Computed values

We ran r²SCAN on Ta substituting for Mo in TiV2MoN4 in P3m1 (1 in 4) and found that its lattice constant a is 2.818 Å, its lattice constant c is 10.78 Å, its mean distance from the doped site to its 6 nearest neighbours is 2.143 Å and its change in volume per atom is 0.787 %.

We ran r²SCAN on Ti substituting for Ta in TaRuNiCu in Pmmm (1 in 8) and found that its lattice constant a is 3.500 Å, its lattice constant b is 3.773 Å, its lattice constant c is 3.969 Å, its mean distance from the doped site to its 12 nearest neighbours is 2.644 Å and its change in volume per atom is -0.568 %.

We ran r²SCAN on a nitrogen-on-sulfur substitution (N_S) in NiAs-type NbS in P63/mmc (1/18 substitution) and found that its lattice constant a is 3.294 Å, its lattice constant c is 6.569 Å, its mean distance from the doped site to its 6 nearest neighbours is 2.293 Å and its change in volume per atom is -1.143 %.

We ran r²SCAN on orthorhombic ordered CdS0.25Se0.75 in Pmm2 and found that its lattice constant a is 4.293 Å, its lattice constant b is 8.589 Å and its lattice constant c is 6.060 Å.

When monoclinic Ba2SnTe3 in C2/c is calculated with HSE06, the lattice constant a is 15.31 Å, the lattice constant b is 6.958 Å, the lattice constant c is 9.668 Å, the density is 5.274 g/cm³, the mean distance to the nearest neighbour is 3.243 Å and the β of the conventional cell is 108.4 °.

We ran GGA-PBEsol on orthorhombic NaNpCO5 in Pmn21 and found that its lattice constant a is 4.865 Å, its lattice constant b is 4.333 Å and its lattice constant c is 10.90 Å. Measurements on NaNpCO5 (Pmn21) find a = 4.856, b = 4.368, c = 10.68 Å (diffraction, on the paper's own axes).

We ran HSE06 on a nickel-on-silicon substitution (Ni_Si) in pyrite-type SiN2 (1/16 substitution) and found that its lattice constant a is 4.425 Å, its mean distance from the doped site to its 6 nearest neighbours is 1.912 Å and its change in volume per atom is 0.249 %.

We ran r²SCAN+D3(BJ) on an iodine-on-selenium substitution (I_Se) in rhombohedral Sb3Se2 in R-3m (1/14 substitution) and found that its lattice constant a is 4.090 Å, its lattice constant c is 29.55 Å, its mean distance from the doped site to its 3 nearest neighbours is 3.206 Å and its change in volume per atom is 3.098 %.